{"compound": "delafossite silver aluminium oxide", "space_group": "R-3m", "system": "+4.5% shear strain between [0001] and [11-20]", "lab value": "unstrained AgAlO2 (3-layer polytype, R-3m): highest zone-centre phonon = 711 cm⁻¹ (powder, Raman)", "method": "SG4", "remark": "without LO-TO splitting", "highest optical phonon frequency at Γ [1/cm]": 691}
{"compound": "cubic WNb3O8", "space_group": "Pm-3m", "system": "+1.6% uniaxial strain along [111]", "method": "GGA-PBEsol", "remark": "without LO-TO splitting", "highest optical phonon frequency at Γ [1/cm]": 553}
{"compound": "L12 AgCu3", "space_group": "Pm-3m", "system": "on the lattice of PdCu3", "method": "HSEsol", "remark": "without LO-TO splitting", "highest optical phonon frequency at Γ [1/cm]": 248}
{"compound": "tetragonal RuZr2Mg3", "space_group": "P4/mmm", "method": "PET-OMat-S (machine-learned potential)", "remark": "without LO-TO splitting", "highest optical phonon frequency at Γ [1/cm]": 245}
{"compound": "CrTiSiC3", "space_group": "P3m1", "method": "GGA-PBEsol", "remark": "without LO-TO splitting", "highest optical phonon frequency at Γ [1/cm]": 763}
{"compound": "hexagonal Ge5C", "space_group": "P-6m2", "method": "PET-OMAD-S (machine-learned potential)", "remark": "without LO-TO splitting", "highest optical phonon frequency at Γ [1/cm]": 611}
{"compound": "cubic SnHf3", "space_group": "Pm-3m", "method": "GGA-PBEsol", "remark": "without LO-TO splitting", "highest optical phonon frequency at Γ [1/cm]": 159}
{"compound": "Ba2PSbO6", "space_group": "Fm-3m", "method": "GAM", "remark": "without LO-TO splitting", "highest optical phonon frequency at Γ [1/cm]": 646}
{"compound": "trigonal PdKCsC2", "space_group": "P3m1", "method": "LDA", "remark": "without LO-TO splitting", "highest optical phonon frequency at Γ [1/cm]": 1863}
{"compound": "monoclinic ThBaRb2S4", "space_group": "P2/m", "system": "on the lattice of Rb2BaThSe4", "method": "GGA-PBEsol", "remark": "without LO-TO splitting", "highest optical phonon frequency at Γ [1/cm]": 263}
{"compound": "monoclinic Zr3Ca2O8", "space_group": "C2/m", "method": "GGA-PBEsol", "remark": "without LO-TO splitting", "highest optical phonon frequency at Γ [1/cm]": 634}
{"compound": "tetragonal Ag3Sc2", "space_group": "I4/mmm", "system": "at 2.5 GPa", "method": "PET-OMat-S (machine-learned potential)", "remark": "without LO-TO splitting", "highest optical phonon frequency at Γ [1/cm]": 218}
{"compound": "Cu2Al", "space_group": "P21/m", "method": "GGA-PBEsol", "remark": "without LO-TO splitting", "highest optical phonon frequency at Γ [1/cm]": 326}
{"compound": "monoclinic InK2RbCl4", "space_group": "P2/m", "system": "-0.75% biaxial strain in the (001) plane", "method": "r²SCAN", "remark": "without LO-TO splitting", "highest optical phonon frequency at Γ [1/cm]": 151}
{"compound": "tetragonal FeNb5", "space_group": "P4/mmm", "system": "+1.6% biaxial strain in the (001) plane, other dimensions held", "method": "r²SCAN", "remark": "without LO-TO splitting", "highest optical phonon frequency at Γ [1/cm]": 226}
{"compound": "tetragonal lithium aluminum iodide (LiAlI4)", "space_group": "I-4", "method": "PET-OMAD-S+D3(BJ) (machine-learned potential)", "remark": "without LO-TO splitting", "highest optical phonon frequency at Γ [1/cm]": 337}
{"compound": "rhombohedral Ni2PtSi4", "space_group": "R-3m", "system": "at 9 GPa", "method": "MACE-MPA-0 (machine-learned potential)", "remark": "without LO-TO splitting", "highest optical phonon frequency at Γ [1/cm]": 386}
{"compound": "tetragonal AlFe2Si", "space_group": "P4/mmm", "system": "-1.2% biaxial strain in the (100) plane", "method": "r²SCAN", "remark": "without LO-TO splitting", "highest optical phonon frequency at Γ [1/cm]": 406}
{"compound": "rhombohedral Zn2Be2Se3Te", "space_group": "R3m", "method": "GGA-PBEsol", "remark": "without LO-TO splitting", "highest optical phonon frequency at Γ [1/cm]": 541}
{"compound": "tetragonal Al2Ag2Sr", "space_group": "I4/mmm", "method": "GGA-PBEsol", "remark": "without LO-TO splitting", "highest optical phonon frequency at Γ [1/cm]": 305}
{"compound": "RbLiTeI6", "space_group": "P312", "method": "GGA-PBEsol", "remark": "without LO-TO splitting", "highest optical phonon frequency at Γ [1/cm]": 242}
{"compound": "LaIrAs", "space_group": "I41md", "system": "+2% biaxial strain in the (100) plane", "method": "PET-MAD-S 1.6 (machine-learned potential)", "remark": "without LO-TO splitting", "highest optical phonon frequency at Γ [1/cm]": 222}
{"compound": "hexagonal Al2Pd4YLu", "space_group": "P-6m2", "method": "PET-OMat-S (machine-learned potential)", "remark": "without LO-TO splitting", "highest optical phonon frequency at Γ [1/cm]": 281}
{"compound": "hexagonal Zn5Sr", "space_group": "P6/mmm", "method": "PET-OMat-S (machine-learned potential)", "remark": "without LO-TO splitting", "highest optical phonon frequency at Γ [1/cm]": 193}